Simulation summary

| Compound | Space group | Case | lab value | Method | Remark | Result |
|---|---|---|---|---|---|---|
| PdCo3Ge4 | Pm | - | - | DFT-PBE | - | D_calc 8.461 g/cm^3; average distance from each atom to its closest neighbor 2.377 Å; lattice constant a 5.440 Å; b-axis lattice constant 3.349 Å; c 6.180 Å; interaxial angle β in the conventional cell 90.53 degrees |
| W7Mo | C2/m | +0.8% uniaxial strain along [010] | - | DFT-PBE | - | cell volume per atom 16.1 A^3/atom |
| Fe20In3C6 | Fm-3m | - | - | DFT-PBE | - | magnetic moment per atom 1.34 μB per atom |
| wurtzite GaAs | P63mc | - | GaAs (P63mc): highest zone-centre phonon = 267 cm⁻¹ (nanostructure, Raman scattering at room temperature) | DFT-PBE | without LO-TO splitting | highest-frequency Γ mode without LO–TO splitting 247 cm^-1 |
| Ba2ScTaO6 | Pmm2 | +1.5% uniaxial strain along [100] | - | MACE-MPA-0 (machine-learned potential) | - | E(ε) − E(0) 2.347 meV atom⁻¹; uniaxial stress (tension positive) 3.387 GPa |
| Ni | I4/mmm | at 2 GPa | Ni (Fm-3m) at ambient pressure: band gap = 0 eV (a metal, no gap) | AM05 | - | theoretical band gap E_g 0.00 eV |
| Ge3Si5C4 | Pm | -0.8% biaxial strain in the (100) plane | - | DFT-r2SCAN | - | cell volume per atom 13.5 A^3/atom |
| TaMo2N3 | P-3m1 | -0.75% biaxial strain in the (10-10) plane | - | DFT-PBE | - | DOS within ~0.4 eV of E_F 0.410 states/eV per atom |
| Ge4SSe2Te | Pm | - | - | rev-vdW-DF2 | - | hole effective mass (harmonic mean over directions) 0.319 mₑ |
| FeAuGa2 | P4/mmm | - | - | SevenNet-l3i5 (machine-learned potential) | without LO-TO splitting | highest-frequency Γ mode without LO–TO splitting 240 cm^-1 |
| Ge5SiN8 | F-43m | +3% uniaxial strain along [111] | - | PET-OMat-S (machine-learned potential) | - | E(ε) − E(0) 13.63 meV atom⁻¹; uniaxial stress (tension positive) 14.53 GPa |
| GaAlN2 | P3m1 | -1% biaxial strain in the (0001) plane | - | DFT-r2SCAN | - | hole effective mass (harmonic mean over directions) 0.624 mₑ |